Compound  Symmetry  System  Functional  Remark  Result  experimental value
La<sub>2</sub>Ir<sub>3</sub>CdSi<sub>4</sub> (lanthanum iridium cadmium silicide)  P-4m2, no. 115  under an applied pressure of 1.5 GPa  LDA  -  density of states within about 0.2 eV of the Fermi level 0.618 states/eV per atom  -
RuPdNi<sub>2</sub>B<sub>2</sub> (ruthenium palladium nickel boride)  Fmm2, no. 42  biaxially strained by -1.6% in the (010) plane  r2SCAN  doubtful: the average over energy may be far from the value at the Fermi level itself, and can even change the other way  density of states within about 0.2 eV of the Fermi level 0.434 states/eV per atom  -
Zr<sub>4</sub>SiCdC<sub>2</sub>  P-6m2, no. 187  -  LDA (VWN)  -  density of states within about 0.2 eV of the Fermi level 0.542 states/eV per atom  -
ordered CaSe<sub>0.25</sub>Te<sub>0.75</sub>  Cmmm, no. 65  -  PBEsol  -  shear modulus (Hill average) 27.19 GPa; Young's modulus (Hill average) 67.33 GPa; Poisson's ratio (Hill average) 0.238; longitudinal speed of sound in a polycrystal 4.269 km/s; transverse speed of sound in a polycrystal 2.503 km/s  -
NbV<sub>5</sub>C<sub>4</sub> (niobium vanadium carbide)  P4/m, no. 83  -  r2SCAN  -  formation energy -0.3 eV per atom  -
ordered Sn<sub>0.5</sub>Si<sub>0.5</sub>Sb<sub>0.25</sub>P<sub>0.25</sub>As<sub>0.5</sub>  C2, no. 5  -  r2SCAN  -  density of states within about 0.2 eV of the Fermi level 0.133 states/eV per atom  -
TaNbC2  P-3m1  -  PET-MAD-S 1.6 (machine-learned potential)  -  lowest optical phonon at the zone centre (negative if imaginary) 122.9 cm⁻¹  -
Mg<sub>4</sub>Hf<sub>4</sub>Cu<sub>3</sub>AgAu<sub>4</sub>  P-43m, no. 215  -  WC+SOC  -  density of states within about 0.4 eV of the Fermi level 0.465 states/eV per atom  -
Ge<sub>2</sub>S<sub>3</sub>H<sub>2</sub>  R-3, no. 148  biaxially strained by +1.5% in the (0001) plane  r2SCAN+D3(BJ)  -  energy relative to the unstrained cell 0.368 meV/atom; mean in-plane stress, positive in tension 0.260 GPa  -
MgMoN2  P63/mmc  +1.5% shear strain between [11-20] and [0001]  mTASK  -  computed smallest direct gap 2.075 eV  -
La<sub>2</sub>Pt<sub>4</sub>InSi<sub>3</sub> (lanthanum platinum indium silicide)  P-4m2, no. 115  -  TASK  doubtful  density of states within about 0.2 eV of the Fermi level 0.411 states/eV per atom  -
Cs5CoSeO2  P4/mmm  -  PBEsol  -  largest spin moment on one atom 1.727 μB  -
Hf-Pt-Au compound Hf<sub>5</sub>Pt<sub>4</sub>Au  P4/mmm, no. 123  -  HSE12s  -  density of states within about 0.2 eV of the Fermi level 0.657 states/eV per atom  -
CaPb<sub>2</sub>S<sub>3</sub> (calcium lead sulfide)  I4/mmm, no. 139  -  PET-OMAD-S (machine-learned potential)  -  volume 25 Å³ per atom  -
Sn<sub>5</sub>Ge<sub>10</sub>C  P3m1, no. 156  -  MACE-MPA-0 (machine-learned potential)  -  volume 26 Å³ per atom  -
ordered SnS<sub>0.75</sub>Te<sub>0.25</sub>  Amm2, no. 38  biaxially strained by +1.6% in the (100) plane, cell otherwise fixed  mBEEF  -  energy relative to the unstrained cell 2.682 meV/atom; mean in-plane stress, positive in tension 1.021 GPa  -
LaEuMn<sub>2</sub>O<sub>6</sub> (lanthanum europium manganese oxide)  P4/mmm, no. 123  -  PBEsol  -  spin polarisation near the Fermi level 81.07 %; largest spin moment on one atom 6.421 μB  -
Au-In-Sn compound Au<sub>4</sub>In<sub>3</sub>Sn<sub>3</sub>  P3m1, no. 156  -  r2SCAN  doubtful  density of states within about 0.2 eV of the Fermi level 0.287 states/eV per atom  -
Ti<sub>6</sub>Ge<sub>2</sub>Pt  P-62m, no. 189  -  SCAN  -  density of states within about 0.2 eV of the Fermi level 0.917 states/eV per atom  -
Pb<sub>3</sub>Hg<sub>2</sub>S<sub>4</sub>Se  I-4m2, no. 119  keeping the Cd<sub>3</sub>Hg<sub>2</sub>S<sub>4</sub>Se lattice  v2-sregTM  doubtful  electron effective mass 0.52 electron masses  -
Ga<sub>4</sub>N<sub>2</sub>AsSb  P-4m2, no. 115  -  SCAN  doubtful: it includes the strain energy of another functional's geometry  formation energy 0.0 eV per atom  -
Ti-Au-In compound TiAu<sub>2</sub>In  P4/mmm, no. 123  -  r2SCAN-L  -  computed band gap 0.0 eV  -
Lu-Ni compound LuNi<sub>5</sub>  P6/mmm, no. 191  -  PBEsol  -  volume 13 Å³ per atom  volume = 13.39 Å³/atom (diffraction)
Cu<sub>4</sub>As<sub>6</sub>N<sub>12</sub>O  I-43m, no. 217  under an applied pressure of 9 GPa  HSE06  -  computed band gap 0.0 eV  -
CuTi  Pm-3m  on the lattice of CuZr  PBEsol  -  mean distance to the nearest neighbour 2.793 Å; mean distance from the Ti site to its 8 nearest neighbours 2.793 Å  -
ordered SrZn<sub>2</sub>Sn<sub>0.25</sub>Ge<sub>0.25</sub>Si<sub>1.5</sub>  I-42m, no. 121  under an applied pressure of 2.5 GPa  MS-B86bl  -  density of states within about 0.4 eV of the Fermi level 0.172 states/eV per atom  -
CdHgSSe  P3m1  -0.8% biaxial strain in the (0001) plane  r2SCAN  -  lowest optical phonon at the zone centre (negative if imaginary) 26.09 cm⁻¹  -
Y3ScGa2Se6  Cm  +1.6% biaxial strain in the (100) plane  PET-OMAD-S (machine-learned potential)  -  energy relative to the unstrained cell 3.539 meV/atom; mean in-plane stress, positive in tension 1.489 GPa  -
LaYMn<sub>4</sub>Si<sub>4</sub> (lanthanum yttrium manganese silicide)  Cmmm, no. 65  -  PBEsol  -  lowest optical phonon at the zone centre (negative if imaginary) 103.5 cm⁻¹  -
RuAl2  Cmcm  -  AM05  -  density of states within about 0.2 eV of the Fermi level 0.359 states/eV per atom; energy relative to the Fddd structure 84.65 meV/atom  -
Mg<sub>3</sub>FeO<sub>4</sub> (magnesium iron oxide)  Cmmm, no. 65  -  r2SCAN+rVV10  not the ground state  magnetic moment 0.0 μB per atom  -
Y<sub>2</sub>CN<sub>2</sub>O<sub>2</sub>  P6<sub>3</sub>/mmc, no. 194  -  HSE06  -  formation energy -2.3 eV per atom  -